corundum-type dititanium trioxide (space group R-3c, no. 167); revPBE+D3; isotropic shear modulus: 88.0 GPa; polycrystalline Young's modulus E: 233 GPa; polycrystalline Poisson's ratio ν: 0.326; elastic modulus C11: 342 GPa; elastic modulus C12: 167 GPa; elastic modulus C13: 170 GPa [lab value: shear modulus = 94.5 GPa, Poisson's ratio = 0.302 (α-Al2O3 type, 296 K, Hill average of single-crystal constants, ultrasonic pulse)]
barium ruthenium oxide Ba4Ru3O10 (space group Cmce, no. 64); PBE0; cell parameter a: 5.775 Å; unit cell dimension b: 13.218 Å; c: 13.055 Å [lab value: a = 5.774 Å (single crystal, 300 K, single-crystal X-ray diffraction, on the paper's own axes)]
rock-salt CaSe (space group Fm-3m); r2SCAN0; cell volume per atom: 26 Å^3/atom
monoclinic potassium chlorate(V); HSE; cell volume per atom: 18 Å^3/atom [lab value: volume = 17.05 Å³/atom (diffraction)]
rock-salt sodium hydride; PET-MAD (a learned potential that was trained on r2SCAN), at its own relaxed structure and not DFT's; cell volume per atom: 14 Å^3/atom [lab value: volume = 14.53 Å³/atom (diffraction)]
Pt-Pb compound PtPb (space group P63/mmc, no. 194); r²SCAN; energy required to separate the solid into free neutral atoms: 4.56 eV per atom
uranium diboride (UB2) (space group P6/mmm, no. 191); AM05; formation energy per atom: -0.6 eV per atom [lab value: formation enthalpy = -39.3 kcal/mol (298 K)]
SiI4 (space group Pa-3); r2SCAN-L; cell parameter a: 12.235 Å [lab value: a = 12.01 Å (cubic)]
CsOH (space group Cmc21); BEEF-vdW; formation energy per atom: -1.3 eV per atom [lab value: CsOH (Cmcm): formation enthalpy = -100.2 kcal/mol (298 K)]
vanadium germanide V5Ge3 (space group I4/mcm, no. 140); PBE0; cell volume per atom: 14 Å^3/atom [lab value: V5Ge3 (P63/mcm): volume = 14.23 Å³/atom (diffraction)]
calcium diiodide (CaI2) (space group P-3m1, no. 164); r²SCAN; cell volume per atom: 43 Å^3/atom
pyrite-type osmium ditelluride; GGA-PBEsol; cell parameter a: 6.392 Å [lab value: a = 6.38 Å (C2 (pyrite type), diffraction)]